r2SCAN+DMFT on the frontier bands at 600 K run on KMo2Br7 (space group Fmm2), bands: r2scan, kelvin: 600 finished: z component of the instantaneous local moment in frontier-band DMFT = 1.99 μ_B
DFT-PBE run on UAuSi (space group P6_3/mmc) finished: atomic volume = 20.8 Å^3/atom; vs observed: UAuSi (P-6m2): volume 20.18 Å³/atom (diffraction)
DFT-PBE run on WMoReC3 (space group R3) finished: bulk modulus B0 = 386 GPa
r2SCANh run on SiH2S3 (space group Cmc2_1) finished: enthalpy of formation = -0.46 eV atom⁻¹